Simulation summary

crystal, space group, case, method, result, experiment
MgSnF6, "Fm-3m, cubic", -, DFT (PBEsol), Poisson's ratio (Hill average) 0.291; longitudinal speed of sound in a polycrystal 6.128 km/s; transverse speed of sound in a polycrystal 3.329 km/s; elastic Debye temperature 444.2 K, -
SrAuP, Cmcm, -, CAM-B3LYP, volume 23 Å³ per atom, -
chalcopyrite AgAlS2, "I-42d, tetragonal", -1% uniaxial strain along [001], HSE06 hybrid DFT, calculated smallest direct gap 3.192 eV, "unstrained AgAlS2 (I-42d): band gap 3.13 eV (single crystal, room-temperature gap)"
HfPdIn2, "P4/mmm, tetragonal", -, r2SCAN meta-GGA, "density of states within about 0.2 eV of the Fermi level 0.344 states/eV per atom; mean Fermi velocity 6.692 10⁵ m/s; Drude plasma energy (mean over directions) 4.985 eV; Drude plasma energy (in the basal plane) 4.740 eV; Drude plasma energy (along c) 5.441 eV; resistivity times mean free path, ρλ (mean over directions) 15.31 10⁻¹⁶ Ω m²", -
Y3PdAl5, "P-62m, hexagonal", -, r2SCAN meta-GGA, formation energy -0.7 eV per atom, -
Pb2SiGe3, "Cm, monoclinic", -, r2SCAN meta-GGA, mean distance from the Pb site to its 4 nearest neighbours 2.774 Å, -
ScAgSe2, P-421m, -, RS-DDH, calculated smallest direct gap 1.207 eV, -
TiSiS4, "I41/amd, tetragonal", -, PET-OMat-S (machine-learned potential), elastic constant C44 47.80 GPa; highest zone-centre vibration of the computed cell 570.7 cm⁻¹; Poisson's ratio (Hill average) 0.283; longitudinal speed of sound in a polycrystal 6.814 km/s; transverse speed of sound in a polycrystal 3.751 km/s; elastic Debye temperature 460.9 K, -